| formula | symmetry | experimental value | theory | result |
|---|---|---|---|---|
| trigonal Ga8N5P3 | P3m1 | - | r2SCAN+D3(BJ) | density 4.517 g/cm³; mean distance to the nearest neighbour 2.050 Å; lattice constant a 3.222 Å; lattice constant c 29.47 Å; mean distance from the Ga site to its first shell of neighbours 1.983 Å |
| rutile-type SiO2 | - | density 4.287 g/cm³ (stishovite, calculated from cell), a = 4.177, c = 2.666 Å (single crystal, 297 K, single-crystal X-ray diffraction) | PBE | density 4.133 g/cm³; mean distance to the nearest neighbour 1.775 Å; lattice constant a 4.234 Å; lattice constant c 2.693 Å; shortest distance from Si to another atom 1.775 Å |